DFT results

| compound | symmetry | system | theory | result | experimental value |
|---|---|---|---|---|---|
| bismuth antimonide (BiSb) | P2/c, #13 | -0.5% biaxial strain in the (001) plane | PBEsol | lattice parameter a 4.527 angstrom; unit cell dimension b 8.825 angstrom; length of lattice vector c 7.674 angstrom; volumetric mass density 8.568 g cm⁻³; mean NN distance 2.964 angstrom; distance from antimony to the closest atom in its first coordination shell 2.927 angstrom | unstrained BiSb (R-3m): density 8.392 g/cm³ (284.15 K, specific gravity of Bi-Sb alloy) |
| Mo₄S₅Se₃ | P3m1, #156 | -1.2% biaxial strain in the (0001) plane | PBE+D3(BJ) | lattice parameter a 3.157 angstrom; length of lattice vector c 24.75 angstrom; volumetric mass density 6.070 g cm⁻³; mean NN distance 2.425 angstrom; distance from selenium to the closest atom in its first coordination shell 2.514 angstrom; largest Se–ligand distance in the first coordination shell 2.515 angstrom | - |
| In₄P₂AsSb | Cm, #8 | - | PBE | lattice parameter a 14.49 angstrom; unit cell dimension b 4.368 angstrom; length of lattice vector c 7.587 angstrom; volumetric mass density 5.043 g cm⁻³; mean NN distance 2.626 angstrom; β angle of the conventional unit cell 100.0 degrees | - |
| ZrW3TiC5 | R3m | - | PBEsol | lattice parameter a 3.114 angstrom; length of lattice vector c 37.99 angstrom; volumetric mass density 11.72 g cm⁻³; mean NN distance 2.177 angstrom; distance from zirconium to the closest atom in its first coordination shell 2.271 angstrom; largest Zr–ligand distance in the first coordination shell 2.308 angstrom | - |
| SrPbTi₂O₆ | Amm2, #38 | -3% biaxial strain in the (001) plane | PBEsol | lattice parameter a 3.776 angstrom; unit cell dimension b 7.544 angstrom; length of lattice vector c 8.964 angstrom; volumetric mass density 6.328 g cm⁻³; mean NN distance 1.975 angstrom; distance from lead to the closest atom in its first coordination shell 2.390 angstrom | - |
| Y2PTe2S | P-3m1 | at 2 GPa | r2SCAN | lattice parameter a 3.897 angstrom; length of lattice vector c 10.94 angstrom; volumetric mass density 5.724 g cm⁻³; mean NN distance 2.787 angstrom; distance from phosphorus to the closest atom in its first coordination shell 2.874 angstrom; largest P–ligand distance in the first coordination shell 2.874 angstrom | - |
| Rb₂InMnP₂ | Cmce, #64 | - | PBE | lattice parameter a 12.16 angstrom; unit cell dimension b 22.83 angstrom; length of lattice vector c 5.973 angstrom | - |
| Au₃Ag₃Sn₂ | Pmm2, #25 | - | PBEsol | lattice parameter a 3.024 angstrom; unit cell dimension b 9.382 angstrom; length of lattice vector c 5.307 angstrom; volumetric mass density 12.70 g cm⁻³; mean NN distance 2.875 angstrom | - |
| orthorhombic platinum silicide | Pnma, #62 | +3% biaxial strain in the (100) plane | PBEsol | lattice parameter a 5.436 angstrom; unit cell dimension b 3.718 angstrom; length of lattice vector c 6.101 angstrom; volumetric mass density 12.02 g cm⁻³; mean NN distance 2.419 angstrom; distance from platinum to the closest atom in its first coordination shell 2.419 angstrom | PtSi (Pnma): a = 5.61, b = 3.6, c = 5.95 Å (powder, X-ray diffraction, on the paper's own axes); unstrained PtSi (MnP type, Pnma): density 12.394 g/cm³ (X-ray density) |
| WMo₃SeTe₇ | P3m1, #156 | +1.5% uniaxial strain along [11-20] | rev-vdW-DF2 | lattice parameter a 3.510 angstrom; length of lattice vector c 27.80 angstrom; volumetric mass density 8.010 g cm⁻³; mean NN distance 2.700 angstrom; distance from tungsten to the closest atom in its first coordination shell 2.727 angstrom; largest W–ligand distance in the first coordination shell 2.740 angstrom | - |
| AuAlI₄ | R3̄m, #166 | at 0.5 GPa | PBE+D3(BJ) | lattice parameter a 4.074 angstrom; length of lattice vector c 38.12 angstrom; volumetric mass density 6.652 g cm⁻³; mean NN distance 2.893 angstrom; distance from aluminum to the closest atom in its first coordination shell 2.877 angstrom; largest Al–ligand distance in the first coordination shell 2.877 angstrom | - |
| In₆N₂As₃Sb | P3m1, #156 | -2% uniaxial strain along [11-20] | LDA | lattice parameter a 4.037 angstrom; length of lattice vector c 20.44 angstrom; volumetric mass density 6.218 g cm⁻³; mean NN distance 2.386 angstrom; distance from indium to the closest atom in its first coordination shell 2.120 angstrom; largest In–ligand distance in the first coordination shell 2.619 angstrom | - |
| WMo4 | Fmmm | +1% biaxial strain in the (001) plane | PBE | lattice parameter a 3.199 angstrom; unit cell dimension b 4.529 angstrom; length of lattice vector c 22.18 angstrom; volumetric mass density 11.74 g cm⁻³; mean NN distance 2.732 angstrom; distance from tungsten to the closest atom in its first coordination shell 2.740 angstrom | - |
| Pt₆GeSi₂ | P6̄2m, #189 | - | PBE | lattice parameter a 6.668 angstrom; length of lattice vector c 3.566 angstrom; volumetric mass density 15.71 g cm⁻³; mean NN distance 2.457 angstrom; distance from silicon to the closest atom in its first coordination shell 2.383 angstrom; largest Si–ligand distance in the first coordination shell 2.383 angstrom | - |
| InSbSe3 | R3m | -1.5% biaxial strain in the (0001) plane | r2SCAN+D3(BJ) | lattice parameter a 3.941 angstrom; length of lattice vector c 28.82 angstrom; volumetric mass density 6.084 g cm⁻³; mean NN distance 2.741 angstrom; distance from indium to the closest atom in its first coordination shell 2.651 angstrom; largest In–ligand distance in the first coordination shell 2.891 angstrom | unstrained InSbSe3 (α, orthorhombic): density 6.07 g/cm³ |
| iron selenide (FeSe) | Cmme, #67 | +3% uniaxial strain along [010] | rev-vdW-DF2 | lattice parameter a 5.105 angstrom; unit cell dimension b 5.335 angstrom; length of lattice vector c 5.479 angstrom; volumetric mass density 6.001 g cm⁻³; mean NN distance 2.336 angstrom; distance from iron to the closest atom in its first coordination shell 2.336 angstrom | FeSe (Cmme): a = 5.309, b = 5.331, c = 5.487 Å (50 K, neutron powder diffraction, on the paper's own axes); unstrained FeSe (P4/nmm): density 6.7 g/cm³ (300 K) |